Ca2 Cr1 O6 Ti1 (P4/mmm), pressure: 12 GPa
functional: DFT (PBEsol)
electronic DOS in a window of about ±0.2 eV centered on the Fermi energy: 0.281 states/eV per atom
electron spin polarization in an energy window around EF: 95.94 %
maximum local spin moment: 1.490 Bohr magnetons

wurtzite InN (P63mc), +1.6% biaxial strain in the (0001) plane, other dimensions held
functional: GFN1-xTB (tight binding)
elastic strain energy: 4.690 meV/atom
⟨σ∥⟩ (tension positive): 2.600 GPa

ordered GaP₀.₅As₀.₅ (R3m)
functional: HSE03
calculated E_gap: 1.73 eV
measured: GaP0.5As0.5 (alloy, F-43m): band gap = 2.0 eV (300 K)

Bi3 Ga1 Sc2 (P6̄m2), -2.25% biaxial (112̄0) strain at constant perpendicular cell length
functional: DFT (PBE)
electronic DOS in a window of about ±0.2 eV centered on the Fermi energy: 0.624 states/eV per atom
elastic strain energy: 10.34 meV/atom
⟨σ∥⟩ (tension positive): -2.629 GPa

GaAl3Se6 (Cm)
functional: SevenNet-0 (machine-learned potential)
cell volume per atom: 22.9 Å³ per atom

ordered Ga₀.₇₅Al₀.₂₅N (Pm), -3% biaxial (001) strain at constant perpendicular cell length
functional: GFN1-xTB (tight binding)
elastic strain energy: 18.31 meV/atom
⟨σ∥⟩ (tension positive): -8.169 GPa

Ga4PAsSb2 (I-4)
functional: DFT (LDA)
harmonic mean of the directional hole effective masses: 0.085 mₑ

C3 Ge1 O8 (C2), uniaxial [100] strain of +3%
functional: DFT (PBEsol)
average electron effective mass: 0.87 mₑ

wurtzite SiGe (P63mc)
functional: PET-OMat-S (machine-learned potential)
cell volume per atom: 21.9 Å³ per atom

CaMnSe2 (I41/amd)
functional: DFT (PBE)
lowest zone-center optical phonon frequency (negative if imaginary): 61.44 cm-1

Ge3Si3N8 (R3), -0.5% uniaxial strain along [0001]
functional: HSE06@PBE
calculated lowest direct band-gap energy E_dir: 4.439 eV

Al1 F4 Li1 (R3̄m), pressure: 2.5 GPa
functional: LAK
calculated lowest direct band-gap energy E_dir: 8.037 eV

Hf5S6Se4 (P-3m1), P-3m1 order with 10% unlike pairs
functional: PBE+D3(BJ)
ΔE vs. P3m1 order: 1.765 meV/atom

In3 O6 Sc1 (R3̄), ordered R3̄ structure with 50% unlike-atom pairs
functional: DFT (LDA)
remark: doubtful: it includes the strain energy of another functional's geometry
ΔE vs. R3 order: 2.051 meV/atom

Ge1 O8 Si1 Sn2 (I4̄)
functional: MACE-MPA-0 (machine-learned potential)
C44: 27.34 GPa
Poisson's ratio (Hill): 0.382
polycrystalline P-wave velocity: 6.431 km/s
speed of sound (shear waves, polycrystal): 2.807 km/s
θD^el: 432.2 K

Hf1 S2 Se2 Sn1, freestanding sheet
functional: DFT (LDA)
WF: 6.15 eV

Fe2Co3Au3 (Pmmm)
functional: EAM (force field)
compression modulus: 164 GPa

Al8 Cu1 Rh2 Ti1 (Cmmm)
functional: DFT (PBE)
length of lattice vector a: 5.452 angstrom
lattice parameter b: 8.861 angstrom
lattice parameter c: 8.803 angstrom
density: 4.163 g/cm^3
avg. NN distance rNN: 2.584 angstrom

Cd1 Na2 Sb2 Sr1 (Pmc2₁)
functional: DFT (PBEsol)
remark: without LO-TO splitting
maximum zone-center phonon frequency (no LO-TO splitting): 189 cm-1

wurtzite LiBr
functional: DFT (PBE)
cell volume per atom: 25.6 Å³ per atom
measured: LiBr (Fm-3m): volume = 20.81 Å³/atom (diffraction)

In1 Te1 (P6̄m2), -0.75% (0001) biaxial strain
functional: PET-OMat-S+D3(BJ) (machine-learned potential)
elastic strain energy: 0.692 meV/atom
⟨σ∥⟩ (tension positive): -0.442 GPa

Mo1 Ni1 (P4/mmm)
functional: DFT (PBE)
ρλ figure of merit for basal-plane transport: 4.922 10⁻¹⁶ Ω m²
bulk resistivity × MFP, c direction: 7.510 10⁻¹⁶ Ω m²
Hill shear modulus: 87.19 GPa
Young's modulus (Voigt–Reuss–Hill average): 232.8 GPa
C11: 419.4 GPa
C12: 103.3 GPa

CdPdO2 (P4/mmm)
functional: DFT (PBE)
lowest zone-center optical phonon frequency (negative if imaginary): -195.6 cm-1

ordered Zr₀.₂₅Ti₁.₇₅N (Cm), +2% (001) biaxial strain
functional: DFT (PBEsol)
length of lattice vector a: 10.14 angstrom
lattice parameter b: 6.206 angstrom
lattice parameter c: 4.878 angstrom
density: 5.220 g/cm^3
avg. NN distance rNN: 2.080 angstrom
shortest Zr–neighbor distance in the first coordination shell: 2.182 angstrom

B2 C1 Er1 Ni2 (I4/mmm)
functional: DFT (PBEsol)
maximum local spin moment: 2.544 Bohr magnetons

BaPI (Cc)
functional: DFT (PBE)
shortest I–neighbor distance in the first coordination shell: 2.631 angstrom
longest I–neighbour distance in the first coordination sphere: 2.631 angstrom

O3 Sr1 Ti1 (Pm3̄m), pressure: 20 GPa
functional: GW (G0W0@PBE)
calculated E_gap: 3.56 eV
measured: O3 Sr1 Ti1 (Pm-3m) at ambient pressure: band gap = 3.2 eV (powder, photoelectrochemical photocurrent spectrum)

Ge1 Se1, freestanding sheet, both in-plane lattice constants changed by +3%
functional: DFT (LDA)
valence band maximum below the vacuum level: 4.97 eV

ordered W₀.₂₅Mo₀.₇₅C (Pmm2)
functional: DFT (LDA)
remark: doubtful: it includes the strain energy of another functional's geometry
formation enthalpy: -0.23 eV per atom

C1 Si1 (P6̄m2), +3.6% (0001) biaxial strain
functional: rev-vdW-DF2
strain perpendicular to the (0001) plane: -0.971 %

Cu2 Ga1 O4 Sc1 (P3̄m1)
functional: DFT (LDA)
remark: doubtful: it includes the strain energy of another functional's geometry
formation enthalpy: -2.09 eV per atom

B1 Ni2 Ta2 V2 (I4̄m2)
functional: DFT (PBE)
length of lattice vector a: 8.097 angstrom
lattice parameter c: 11.31 angstrom